Simulation summary

L12 scandium trialuminide (Pm-3m), under an applied pressure of 2.5 GPa by DFT (LDA) (remark: without LO-TO splitting) -> top zone-centre optical mode 358 cm⁻¹
MoSi₄W (Cmmm) by PET-OMat-S (machine-learned potential) (remark: without LO-TO splitting) -> top zone-centre optical mode 427 cm⁻¹
palladium ditelluride (P-3m1) by DFT-PBEsol (remark: without LO-TO splitting) -> top zone-centre optical mode 185 cm⁻¹
In2AlN2As (I-4m2) by PET-OMAD-S (machine-learned potential) (remark: without LO-TO splitting) -> top zone-centre optical mode 552 cm⁻¹
Si₂TaTi (R-3m) by DFT (r2SCAN) (remark: without LO-TO splitting) -> top zone-centre optical mode 384 cm⁻¹
CNTiV (P3m1) by DFT-PBEsol (remark: without LO-TO splitting) -> top zone-centre optical mode 751 cm⁻¹
MoSi2-type PdTi₂ (I4/mmm) by DFT (r2SCAN) (remark: without LO-TO splitting) -> top zone-centre optical mode 317 cm⁻¹
B1 barium sulfide by PET-OMAD-S (machine-learned potential) (remark: without LO-TO splitting) -> top zone-centre optical mode 143 cm⁻¹; vs lab value: highest zone-centre phonon 150 cm⁻¹ (infrared reflection TO mode)
AlGa₂InP₄ (I-42m) by DFT-PBEsol (remark: without LO-TO splitting) -> top zone-centre optical mode 445 cm⁻¹
cubic aluminum phosphide, (110) biaxial strain, ε∥ = +1.6%, ε⊥ = 0 by DFT (LDA) (remark: without LO-TO splitting) -> top zone-centre optical mode 430 cm⁻¹; vs lab value: unstrained AlP (zincblende, F-43m): zone-centre TO phonon 54.5 meV
fluorite-type platinum dialuminide (Fm-3m) by EAM (force field) (remark: without LO-TO splitting) -> top zone-centre optical mode 245 cm⁻¹
barium fluorosilicate (R-3m) by DFT-PBEsol (remark: without LO-TO splitting) -> top zone-centre optical mode 709 cm⁻¹
B2 ruthenium aluminide by DFT (r2SCAN) (remark: without LO-TO splitting) -> top zone-centre optical mode 323 cm⁻¹
B2 ruthenium monosilicide, +0.75% uniaxial strain parallel to [110] by DFT-PBEsol (remark: without LO-TO splitting) -> top zone-centre optical mode 249 cm⁻¹
AlB2-type scandium diboride (P6/mmm), under an applied pressure of 3 GPa by DFT (r2SCAN) (remark: without LO-TO splitting) -> top zone-centre optical mode 774 cm⁻¹
rosiaite-type lead metaantimonate by DFT-PBEsol (remark: without LO-TO splitting) -> top zone-centre optical mode 640 cm⁻¹
rock-salt lithium chloride (Fm-3m) by DFT-PBEsol (remark: without LO-TO splitting) -> top zone-centre optical mode 209 cm⁻¹; vs lab value: LiCl (Fm-3m): highest zone-centre phonon 201 cm⁻¹ (film, far-infrared transmission)
Ag2In3 (P-3m1) by MACE-MPA-0 (machine-learned potential) (remark: without LO-TO splitting) -> top zone-centre optical mode 129 cm⁻¹
TaW₂ (I4/mmm) by PET-MAD-S 1.6 (machine-learned potential) (remark: without LO-TO splitting) -> top zone-centre optical mode 186 cm⁻¹
BMg₂Ni₃ (R-3m) by DFT (r2SCAN) (remark: without LO-TO splitting) -> top zone-centre optical mode 420 cm⁻¹
fluorite-type cobalt disilicide, +1.5% strain along [001], no Poisson relaxation by DFT-PBEsol (remark: without LO-TO splitting) -> top zone-centre optical mode 335 cm⁻¹
N₂NbV (P-6m2) by PET-OMAD-S (machine-learned potential) (remark: without LO-TO splitting) -> top zone-centre optical mode 638 cm⁻¹
osmium monosilicide (P2₁3), lattice parameters set to CoSi values by DFT-PBEsol (remark: without LO-TO splitting) -> top zone-centre optical mode 617 cm⁻¹
half-Heusler AuScSn by DFT-PBEsol (remark: without LO-TO splitting) -> top zone-centre optical mode 208 cm⁻¹